First-principles data

We ran DFT-PBEsol on Nb3TaCo4 (P4/mmm) and found that its atomic volume is 14.1 Å³/atom. We ran PET-MAD-S 1.6 (machine-learned potential) on RbInP (C2/m) and found that its atomic volume is 29.1 Å³/atom. We ran PET-OMat-S (machine-learned potential) on Eu2Co3RuSi4 (C222) (ε_[010] = +3%, uniaxial) and found that its atomic volume is 16.3 Å³/atom. When Ni2Al3 (I4/mmm) (ε_[100] = +2.4%, uniaxial) is calculated with DFT-r2SCAN, the atomic volume is 12.5 Å³/atom. In experiments on BaBiO3 (C2/m), the volume is 16.42 Å³/atom (diffraction). We ran MACE-MPA-0 (machine-learned potential) on monoclinic BaBiO3 (C2/m) and found that its atomic volume is 17.2 Å³/atom. When ScRh2Ga4 (R-3m) is calculated with optPBE-vdW, the atomic volume is 16.6 Å³/atom. When Na2YAsO4 (P2/m) is calculated with DFT-r2SCAN, the atomic volume is 12.9 Å³/atom. We ran DFT-r2SCAN on Ta2NbW8 (C2/m) (external pressure of 6 GPa) and found that its atomic volume is 16.1 Å³/atom. We ran DFT-r2SCAN on Na4Y2ScInS8 (C2/m) ((100)-plane biaxial strain: +2%) and found that its atomic volume is 22.2 Å³/atom. When BaSrGa2 (P2/m) (P-1 ordered phase, 56% dissimilar pairs) is calculated with DFT-PBEsol (remark: doubtful: the cells may differ in a second way, such as a distortion that only some of them made, so their differences needn't come from the stated change), the atomic volume is 35.6 Å³/atom. When Ta2IrAl5 (C2/m) (ε_[010] = +3.6%, uniaxial) is calculated with PET-OMat-S (machine-learned potential), the atomic volume is 16.3 Å³/atom. We ran DFT-r2SCAN on Zr2TiPd2Si3 (Cmc21) and found that its atomic volume is 16.2 Å³/atom. As measured, unstrained V3Se4 (C2/m) has a volume of 18.24 Å³/atom (diffraction). We ran DFT-PBEsol on V3Se4 (P-1) (ε_[100] = +2.25%, uniaxial) and found that its atomic volume is 17.2 Å³/atom. We ran r2SCAN+rVV10 on Pb4Bi4Se5Te5 (Pm) ((001)-plane biaxial strain: +1.6%) and found that its atomic volume is 32.2 Å³/atom. When AgCuAuI2Br2 (Aem2) is calculated with DFT-PBEsol, the atomic volume is 29.5 Å³/atom. When MgInF5 (Immm) is calculated with DFT-r2SCAN, the atomic volume is 13.6 Å³/atom. We ran DFT-PBEsol on ZnZrO3 (zinc zirconate) (R3c) and found that its atomic volume is 11.6 Å³/atom. When Si2HCl5 (P21/c) is calculated with r2SCAN+D3(BJ)-ATM, the atomic volume is 26.4 Å³/atom. When C3I3N3 (R-3c) is calculated with rVV10, the atomic volume is 21.3 Å³/atom. We ran DFT-r2SCAN on Au2ZnSnS4 (I-42m) and found that its atomic volume is 22.6 Å³/atom. We ran MACE-MPA-0+D3(BJ) (machine-learned potential) on GaAlS3 (Cmc21) and found that its atomic volume is 19.4 Å³/atom. When BaAu2SnTe3Se (P1) is calculated with DFT-PBEsol, the atomic volume is 31.7 Å³/atom. When GdPdAl (Pnma) is calculated with DFT-HSE06, the atomic volume is 20.3 Å³/atom. When InGa6Sb7 (R3m) is calculated with DFT-PBEsol, the atomic volume is 29.5 Å³/atom.